DFT results

| compound | symmetry | case | functional | remark | result | experimental value |
|---|---|---|---|---|---|---|
| TaNbWS₆ | Cm | - | rev-vdW-DF2 | - | formation enthalpy -1.04 eV atom⁻¹ | - |
| TaCo₂ | Fd3̄m | -1.5% uniaxial strain along [111] | DFT-PBEsol | - | cell volume per atom 12.1 Å^3/atom | unstrained TaCo2 (Fd-3m): volume 12.59 Å³/atom (diffraction) |
| BaHgSb2 | P4/nmm | - | optB88-vdW | doubtful | N(E) within ~0.2 eV of EF 0.268 states/eV per atom | - |
| Mn₃CoPtNi | P4mm | - | AM05 | - | computed E_gap 0.00 eV | - |
| YHgSTe | R3̄m | - | optB88-vdW | - | N(E) within ~0.2 eV of EF 0.600 states/eV per atom | - |
| CCl3F3Si | C2/m | - | PET-MAD-S 1.6+D3(BJ) (machine-learned potential) | - | formation enthalpy -1.59 eV atom⁻¹ | - |
| Fe3GaTl2 | P4/mmm | - | MS-PBEl | doubtful | net magnetic moment μ 1.15 μ_B/atom | - |
| La2Co4GeSb3 | P-4m2 | - | DFT-r2SCAN | - | N(E) within ~0.2 eV of EF 0.684 states/eV per atom; spin polarisation of the electronic states near the Fermi level -14.52 %; largest local magnetic moment (spin contribution) 1.178 μ_B | - |